{"formula": "ordered Ge0.125Si0.875", "sg": "#25", "case": "at 3 GPa", "xc": "GFN1-xTB (tight binding)", "atomic volume [Å³ per atom]": 21.6}
{"formula": "Cu", "sg": "#225", "xc": "MACE-MPA-0 (machine-learned potential)", "atomic volume [Å³ per atom]": 12.1, "lab value": "volume 11.81 Å³/atom (diffraction)"}
{"formula": "1T-ZrSe2", "sg": "P-3m1", "xc": "LDA", "atomic volume [Å³ per atom]": 23.8}
{"formula": "Si8CGe7", "sg": "Amm2", "case": "-1% uniaxial strain along [100]", "xc": "PET-MAD-S 1.6 (machine-learned potential)", "atomic volume [Å³ per atom]": 19.5}
{"formula": "Cu1 In1 Ni1", "sg": "#156", "xc": "SevenNet-0 (machine-learned potential)", "atomic volume [Å³ per atom]": 14.6}
{"formula": "ordered Sn0.0625Ge0.3125Si0.625", "sg": "#1", "case": "uniaxial [010] strain of -3.6%", "xc": "PET-OMat-S (machine-learned potential)", "atomic volume [Å³ per atom]": 21.7}
{"formula": "C3 Ge3 Pb1 Si5", "sg": "#156", "xc": "PBE", "atomic volume [Å³ per atom]": 17.4}
{"formula": "ordered GaP0.625As0.375", "sg": "#6", "xc": "SevenNet-l3i5 (machine-learned potential)", "atomic volume [Å³ per atom]": 21.8}
{"formula": "zinc-blende GaP", "sg": "#216", "xc": "PBEsol", "atomic volume [Å³ per atom]": 20.1, "lab value": "volume 20.24 Å³/atom (diffraction)"}
{"formula": "B2 LaMg", "sg": "#221", "xc": "rSCAN", "atomic volume [Å³ per atom]": 31.6, "lab value": "volume 31.05 Å³/atom (diffraction)"}
{"formula": "wurtzite AlN", "sg": "P63mc", "case": "+0.75% biaxial strain in the (0001) plane", "xc": "PET-OMAD-S+D3(BJ) (machine-learned potential)", "atomic volume [Å³ per atom]": 10.4, "lab value": "unstrained AlN (P63mc): volume 10.43 Å³/atom (diffraction)"}
{"formula": "Ni1 O1", "sg": "#166", "xc": "PET-OMat-S (machine-learned potential)", "atomic volume [Å³ per atom]": 9.4, "lab value": "Ni1 O1 (Fm-3m): volume 9.11 Å³/atom (diffraction)"}
{"formula": "CdMnSSe", "sg": "R3m", "xc": "PBEsol", "atomic volume [Å³ per atom]": 19.3}
{"formula": "Be4 Cd1 S1 Se4", "sg": "#44", "xc": "PBEsol", "atomic volume [Å³ per atom]": 18.2}
{"formula": "dyscrasite (Ag3Sb)", "sg": "#25", "case": "uniaxial [001] strain of -2%", "xc": "r²SCAN+rVV10", "atomic volume [Å³ per atom]": 19.3, "lab value": "unstrained Ag3Sb (Pmm2): volume 18.93 Å³/atom (diffraction)"}
{"formula": "pyrochlore Bi2Sn2O7", "sg": "Fd-3m", "case": "+1% uniaxial strain along [001]", "xc": "PBE", "atomic volume [Å³ per atom]": 14.2}